Computed values

W3Rh (space group No. 71) by PET-OMat-S (machine-learned potential) → modulus of rigidity (Hill average) 93.00 GPa, Young's modulus (Voigt–Reuss–Hill average) 250.3 GPa, Poisson's ratio (Hill) 0.346, longitudinal wave velocity of the polycrystalline aggregate 4.785 km s⁻¹, transverse acoustic velocity vT in polycrystalline form 2.323 km s⁻¹, Debye characteristic temperature from elastic data 309.9 K
BaPtZnIn (space group No. 160) by BLYP → calculated band gap Eg 0.00 eV
IrAsS (space group No. 29) by DFT (r2SCAN) → enthalpy of formation -0.72 eV per atom
AuAgIn2 (space group Pm) by SevenNet-0 (machine-learned potential) → enthalpy of formation -0.12 eV per atom
Sr2CuO3 (distrontium cuprate) (space group No. 71) by DFT-PBEsol → V/N 14.2 Å3/atom; vs experiment: volume 14.54 Å³/atom (diffraction)
Sb3Se2 (space group No. 139) by hybrid DFT (HSE06) → DOS near EF (about ±0.2 eV) 0.453 states/eV per atom
Cu2GeS3 (copper germanium sulfide) (space group No. 44) by DFT-PBEsol → DOS near EF (about ±0.2 eV) 0.097 states/eV per atom
Zr2MoCu (space group No. 123), in the unit cell of Zr2MoAu by DFT (r2SCAN) → DOS near EF (about ±0.2 eV) 0.933 states/eV per atom, average Fermi velocity 3.665 10⁵ m/s
Ge3S2Se4 (space group P-3m1) by TM → DOS near EF (about ±0.2 eV) 0.111 states/eV per atom
TaIrCuAl (space group F-43m) by mBEEF (remark: doubtful: the gap is so narrow that the bands may be inverted) → harmonic mean of the directional hole effective masses 0.789 m₀
Zr3TaC (space group No. 221), in the unit cell of Ti3TaC by SevenNet-l3i5 (machine-learned potential) (remark: without LO-TO splitting) → highest optical phonon frequency at Γ 710 cm^-1
W2IrPt (space group P4/mmm) by DFT-PBEsol → second-order elastic constant C13 224.1 GPa, second-order elastic constant C33 594.8 GPa, second-order elastic constant C44 233.5 GPa, Poisson's ratio (Hill) 0.261, longitudinal wave velocity of the polycrystalline aggregate 5.403 km s⁻¹, transverse acoustic velocity vT in polycrystalline form 3.074 km s⁻¹
ordered Hg0.4Zn0.6S (space group No. 160), +1% uniaxial strain parallel to [11-20] by DFT-PBEsol → V/N 21.6 Å3/atom
NiAs-type nickel(II) telluride by DFT-PBEsol → DOS near EF (about ±0.4 eV) 0.622 states/eV per atom, highest Γ-point phonon frequency of the simulation cell 215.9 cm^-1
WRh2 (space group No. 71) by hybrid DFT (HSE06) → calculated band gap Eg 0.00 eV
MgZn5S3Se3 (space group No. 156), (0001)-plane biaxial strain: -1.2% by r2SCAN+D3(BJ)-ATM → average electronic part of the relative permittivity 5.518, zero-frequency electronic refractive index (directional average) 2.349, extraordinary minus ordinary refractive index 0.002